Calculated properties

We ran DFT-r2SCAN on Mg17Al12 [I-43m] and found that its volume is 19.6 Å³/atom.

When SiPN3 [P21] is calculated with DFT-r2SCAN, the volume is 11.2 Å³/atom.

When FeSiZr [Pnma, no. 62] (nonmagnetic calculation) is calculated with DFT-r2SCAN, the volume is 14.7 Å³/atom.

We ran DFT-r2SCAN on Ga6Ni4Y [P-6m2, no. 187] and found that its volume is 14.5 Å³/atom.

When Ca2GeIr2 [Immm, no. 71] is calculated with DFT-r2SCAN, the volume is 20.4 Å³/atom.

We ran optB86b-vdW on GeSb3Se6 [R3, no. 146] and found that its volume is 28.9 Å³/atom.

We ran DFT-r2SCAN on Ca12Be17O29 [F-43m] and found that its volume is 11.8 Å³/atom. In experiments on it, the volume is 11.89 Å³/atom (diffraction).

When CaV3O6 [P21/c] is calculated with r²SCAN+U, the volume is 10.8 Å³/atom.

When Sr2YOsO6 [P21/c] is calculated with DFT-r2SCAN, the volume is 13.8 Å³/atom.

We ran DFT-PBEsol on N3SiTi4 [P63/mmc, no. 194] and found that its volume is 10.7 Å³/atom.

We ran r²SCAN+rVV10 on AsGePZn [I212121, no. 24] and found that its volume is 20.9 Å³/atom.

When AsCoS [Pmn21, no. 31] is calculated with DFT-r2SCAN, the volume is 14.7 Å³/atom. In experiments on AsCoS (Pca21), the volume is 14.51 Å³/atom (diffraction).

When ullmannite-type BiIrS is calculated with DFT-HSE06, the volume is 19.4 Å³/atom.

We ran DFT-r2SCAN on B2NiTi2 [Cmmm, no. 65] and found that its volume is 10.5 Å³/atom.

When SiP [C2/m] is calculated with r²SCAN+rVV10, the volume is 20.7 Å³/atom. When SiP (Cmc21) is measured, the volume is 20.64 Å³/atom (293 K, diffraction).

We ran DFT-r2SCAN on CoNb4Pt3 [Pmm2, no. 25] and found that its volume is 15.9 Å³/atom.